Simulation summary

Calculations on TiSi (Cmcm, orthorhombic) with DFT-r2SCAN yield a density of states within about 0.2 eV of the Fermi energy of 0.352 states/eV per atom, an avg. Fermi velocity vF of 3.421 10⁵ m/s, a Hill shear modulus of 97.07 GPa, a Hill-averaged Young's modulus of 240.6 GPa, a Poisson's ratio (Voigt–Reuss–Hill average) of 0.239 and an aggregate compressional wave velocity VP of 8.146 km s⁻¹. Measurements on TiSi (Pnma) find a Young's modulus of 255 GPa (polycrystal, nanoindentation at 50 mN).

Calculations on Mg2GeZnO4 (Pmm2, orthorhombic) with SCAN0 yield a calculated minimum direct energy gap of 4.292 eV.

With DFT-HSE06, we obtain for CoCuAg8 (Cmmm, orthorhombic) (lattice fixed to that of CoCuPt8) (remark: doubtful) a density of states within about 0.2 eV of the Fermi energy of 0.209 states/eV per atom.

With DFT-HSE06, we obtain for SrPtAl2Si (I4mm, tetragonal) a calculated energy gap of 0.0 eV.

With HSE06+D3, we obtain for HfSnS4 (P3m1, trigonal) (remark: without LO-TO splitting) a highest phonon wavenumber at q = 0 (without LO–TO splitting) of 369 cm^-1.

Calculations on MgCu2SnTe3Se (Cm, monoclinic) with DFT-PBEsol yield a bulk modulus B0 of 51 GPa.

With DFT (LDA), we obtain for Ba3Y4O9 (R3, rhombohedral) a calculated energy gap of 3.2 eV. Measurements on it find a band gap of 5.59 eV (powder, diffuse reflectance).

With DFT-PBEsol, we obtain for Ca2MgTe3 (Cc, monoclinic) an electron effective mass of 0.26 m0.

Calculations on HgGaSTe (P-3m1, trigonal) with rVV10 yield a density of states within about 0.2 eV of the Fermi energy of 0.254 states/eV per atom.

With HISS, we obtain for MoNbW2C2 (Pm, monoclinic) a calculated energy gap of 0.0 eV.

With MACE-MPA-0 (machine-learned potential), we obtain for CaMgTl2Br6 (R-3, rhombohedral) an E_form of -1.5 eV per atom.

With r2SCAN+SOC, we obtain for PtB3 (P-6m2, hexagonal) a volume per atom of 9 Å³/atom.

Calculations on Mg3Zn3GeO8 (C2/m, monoclinic) with r2SCAN+D3(BJ) (remark: without LO-TO splitting) yield a highest phonon wavenumber at q = 0 (without LO–TO splitting) of 623 cm^-1.

Calculations on Ti6HfNb2In3 (Cmmm, orthorhombic) ((001) biaxial strain, ε = -2.4%) with DFT (LDA) yield a calculated energy gap of 0.0 eV.

With PET-MAD-S 1.6 (machine-learned potential), we obtain for rhombohedral BiAlO3 a volume per atom of 11 Å³/atom.

With PET-OMAD-S (machine-learned potential), we obtain for Hf2InC (R3m, rhombohedral) (remark: without LO-TO splitting) a highest phonon wavenumber at q = 0 (without LO–TO splitting) of 601 cm^-1.